{"compound": "ScPdCu", "space_group": "Cmcm", "method": "MACE-MPA-0 (machine-learned potential)", "cell volume per atom [Å3/atom]": 17}
{"compound": "Mg2Ge2SbAs2P", "space_group": "C2", "method": "LDA", "cell volume per atom [Å3/atom]": 25}
{"compound": "La3Al4Ge2", "space_group": "C2/m", "method": "PET-OMat-S (machine-learned potential)", "cell volume per atom [Å3/atom]": 24}
{"compound": "SrNiTeO6", "space_group": "P312", "method": "GGA-PBEsol", "cell volume per atom [Å3/atom]": 13}
{"compound": "FePd4Co2Pt2", "space_group": "C2/m", "method": "GGA-PBEsol", "cell volume per atom [Å3/atom]": 14}
{"compound": "Ba2Cu4Zn5", "space_group": "C2/m", "method": "SevenNet-l3i5 (machine-learned potential)", "cell volume per atom [Å3/atom]": 21}
{"compound": "RbKPtTe2", "space_group": "Imm2", "method": "GGA-PBEsol", "cell volume per atom [Å3/atom]": 33}
{"compound": "rock-salt YS", "space_group": "Fm-3m", "method": "GGA-PBEsol", "cell volume per atom [Å3/atom]": 20, "expt.": "volume = 20.65 Å³/atom (diffraction)"}
{"compound": "Cd3Zn2SSe4", "space_group": "R3m", "method": "GGA-PBEsol", "cell volume per atom [Å3/atom]": 25}
{"compound": "Rb2AlGaSe3S", "space_group": "P1", "method": "PET-MAD-S 1.6 (machine-learned potential)", "cell volume per atom [Å3/atom]": 31}
{"compound": "MgZn2WN4", "space_group": "I-42m", "method": "HSE", "cell volume per atom [Å3/atom]": 12}
{"compound": "PdAu2Sn2Sb2", "space_group": "C2/m", "method": "PET-OMAD-S (machine-learned potential)", "cell volume per atom [Å3/atom]": 23}
{"compound": "silver thiogallate (AgGaS2)", "space_group": "P3m1", "method": "HSE", "cell volume per atom [Å3/atom]": 19, "expt.": "AgGaS2 (I-42d): volume = 21.15 Å³/atom (diffraction)"}
{"compound": "TiTaMoCo", "space_group": "F-43m", "method": "SevenNet-0 (machine-learned potential)", "cell volume per atom [Å3/atom]": 15}
{"compound": "Nb3Mo13", "space_group": "Pm-3m", "method": "GGA-PBEsol", "cell volume per atom [Å3/atom]": 16}
{"compound": "NaO4I", "space_group": "C2/c", "method": "r²SCAN", "cell volume per atom [Å3/atom]": 14, "expt.": "NaO4I (I41/a): volume = 14.18 Å³/atom (diffraction)"}
{"compound": "CaPb4Te4Se", "space_group": "I4/m", "method": "r²SCAN", "cell volume per atom [Å3/atom]": 33}
{"compound": "GdNiAl", "space_group": "P-62m", "method": "SevenNet-0 (machine-learned potential)", "cell volume per atom [Å3/atom]": 19}
{"compound": "Pt2AuCu", "space_group": "R-3m", "method": "GGA-PBEsol", "cell volume per atom [Å3/atom]": 15}
{"compound": "Cs2PdH2", "space_group": "Pnnm", "method": "HSE", "cell volume per atom [Å3/atom]": 33}
{"compound": "YScTe3", "space_group": "P21/m", "method": "HSE", "cell volume per atom [Å3/atom]": 33}
{"compound": "Ca2SrFeO6", "space_group": "I4/m", "method": "PET-OMat-S (machine-learned potential)", "cell volume per atom [Å3/atom]": 13}
{"compound": "Cd2OTe", "space_group": "I-42d", "method": "r²SCAN", "cell volume per atom [Å3/atom]": 24}
{"compound": "Ba2NiSbO6", "space_group": "Fm-3m", "method": "PET-OMAD-S (machine-learned potential)", "cell volume per atom [Å3/atom]": 13}
{"compound": "SnCo3Ge2", "space_group": "P6/mmm", "method": "PET-OMat-S (machine-learned potential)", "cell volume per atom [Å3/atom]": 15}
{"compound": "Zr2CoS4", "space_group": "Cm", "method": "MACE-MPA-0 (machine-learned potential)", "cell volume per atom [Å3/atom]": 19}
{"compound": "hexagonal lanthanum(III) chloride", "method": "GGA-PBEsol", "cell volume per atom [Å3/atom]": 26}
{"compound": "Y2IrSi2", "space_group": "P4/mbm", "method": "r²SCAN+SOC", "cell volume per atom [Å3/atom]": 19}
{"compound": "ordered Mg0.5Cd0.5S", "space_group": "Cm", "method": "HSE", "cell volume per atom [Å3/atom]": 24}
{"compound": "CaMg5Pt6", "space_group": "Cmmm", "method": "GGA-PBEsol", "cell volume per atom [Å3/atom]": 16}
{"compound": "CaMnF6", "space_group": "C2/m", "method": "PET-OMat-S (machine-learned potential)", "cell volume per atom [Å3/atom]": 16}
{"compound": "Y4Zn3Al", "space_group": "R-3m", "method": "r²SCAN+D3(BJ)", "cell volume per atom [Å3/atom]": 22}